{"compound": "inverse spinel nickel ferrite", "space_group": "Imma", "method": "r2SCAN+D3", "remark": "D3 may have made this false", "isotropic shear modulus [GPa]": 72.7, "isotropic Young's modulus [GPa]": 195, "isotropic Poisson's ratio": 0.341, "experiment": "NiFe2O4 (Fd-3m): shear modulus 73.4 GPa (polycrystal, 298 K), Young's modulus 180 GPa, Poisson's ratio 0.327 (polycrystal, 298 K)"}
{"compound": "D019 Mg0.75Cd0.25", "method": "optB86b-vdW", "lattice constant a [Å]": 6.259, "lattice constant c [Å]": 5.063, "experiment": "a = 6.26, c = 5.07 Å (DO19)"}
{"compound": "pyrite-type NiS2", "space_group": "Pa-3", "method": "vdW-DF2", "energy of formation [eV/atom]": -0.28, "experiment": "formation enthalpy -0.454 eV/atom (298 K)"}
{"compound": "K3NaSn3Se8", "space_group": "P4/nbm", "system": "geometry optimized at the r²SCAN+rVV10 level", "method": "r2SCANh", "calculated band gap [eV]": 2.43, "experiment": "K3NaSn3Se8 (tetragonal): band gap 2.2 eV"}
{"compound": "PtSe2", "space_group": "P-3m1", "method": "vdW-DF2", "calculated band gap [eV]": 0.00, "experiment": "PtSe2 (1T, P-3m1): band gap 0.62 eV (film, bilayer, scanning tunneling spectroscopy)"}
{"compound": "Cd12Ge17B8O58", "space_group": "P-4", "method": "B3LYP", "volume [Å³/atom]": 11.5, "experiment": "volume 11.02 Å³/atom (293 K, diffraction)"}
{"compound": "Li2O", "space_group": "Fm-3m", "method": "r2SCAN+rVV10", "isotropic shear modulus [GPa]": 77.1, "isotropic Young's modulus [GPa]": 179, "isotropic Poisson's ratio": 0.163, "elastic constant C11 [GPa]": 221, "elastic constant C12 [GPa]": 22.6, "elastic constant C13 [GPa]": 22.6, "experiment": "Young's modulus 140 GPa (ceramic), C11 202 GPa (300 K, inelastic neutron scattering), C12 25 GPa"}
{"compound": "CsCuZrS3", "space_group": "Cmcm", "method": "r2SCAN+rVV10", "volume [Å³/atom]": 23.6}
{"compound": "Hg3AsS4Cl", "space_group": "P63mc", "method": "HSE06, corrected for spin-orbit coupling", "calculated band gap [eV]": 2.53, "experiment": "band gap 2.41 eV (optical absorption)"}
{"compound": "α-cadmium arsenide", "space_group": "I41/acd", "method": "RPBE", "lattice constant a [Å]": 13.067, "lattice constant c [Å]": 26.308, "experiment": "a = 12.633, c = 25.427 Å (100 K, diffraction)"}
{"compound": "orthorhombic europium manganite", "method": "optB88-vdW", "lattice constant a [Å]": 5.424, "lattice constant b [Å]": 7.660, "lattice constant c [Å]": 5.407, "experiment": "a = 5.866, b = 7.448, c = 5.34 Å (diffraction, on the paper's own axes)"}
{"compound": "Na2O2 (sodium peroxide)", "space_group": "P-62m", "method": "vdW-DF3-opt2", "volume [Å³/atom]": 12.3, "experiment": "volume 12.48 Å³/atom (diffraction)"}
{"compound": "θ-CuAl2", "space_group": "I4/mcm", "method": "r2SCAN+D4", "energy of formation [eV/atom]": -0.15, "experiment": "formation enthalpy -40.2 kJ/mol (θ)"}
{"compound": "vacancy-ordered double perovskite Cs2TeBr6", "space_group": "Fm-3m", "method": "revPBE+D3", "energy of formation [eV/atom]": -1.14}
{"compound": "columbite nickel niobate", "method": "rev-vdW-DF2", "spin moment of Ni [μB]": 1.51}
{"compound": "Ca2ZnSi2O7", "space_group": "P-421m", "method": "HSEsol", "static permittivity": 11.0, "experiment": "static permittivity 11 (polycrystal, microwave measurement)"}
{"compound": "gurimite (barium orthovanadate)", "method": "hybrid DFT (HSE06)", "lattice constant a [Å]": 5.806, "lattice constant c [Å]": 21.255, "experiment": "a = 5.762, c = 21.29 Å (Sr3(PO4)2 type, single crystal, X-ray diffraction)"}
{"compound": "CuAs2O4 (copper(II) metaarsenite)", "space_group": "P42/mbc", "method": "PET-OMat, harmonic, on a structure that the potential relaxed and DFT didn't", "remark": "without LO-TO splitting", "top optical phonon [cm-1]": 744, "experiment": "highest zone-centre phonon 810 cm⁻¹ (micro-Raman)"}
{"compound": "AlB2-type manganese diboride", "method": "PBE+D3", "longitudinal speed of sound [km/s]": 9.33, "transverse speed of sound [km/s]": 5.65, "Debye temperature [K]": 943, "experiment": "Debye temperature 632 K (calorimetric, low-temperature specific heat)"}
{"compound": "NaGe3P3", "space_group": "Pmc21", "method": "OFR2", "volume [Å³/atom]": 22.2, "experiment": "volume 22.51 Å³/atom (93 K, diffraction)"}
{"compound": "EuZnGeS4", "space_group": "Fddd", "method": "r2SCAN+D3", "volume [Å³/atom]": 22.3, "experiment": "volume 23.04 Å³/atom (296 K, diffraction)"}
{"compound": "LiEuPSe4", "space_group": "Ama2", "method": "r2SCAN+D4", "energy of formation [eV/atom]": -1.05}
{"compound": "tetragonal thallium monoselenide", "method": "r2SCANh", "energy of formation [eV/atom]": -0.40, "experiment": "formation enthalpy -61.3 kJ/mol (298 K)"}
{"compound": "FeI2 (iron(II) iodide)", "space_group": "P-3m1", "system": "at the r2SCAN+U+rVV10 geometry", "method": "B3LYP", "calculated least direct gap [eV]": 2.64}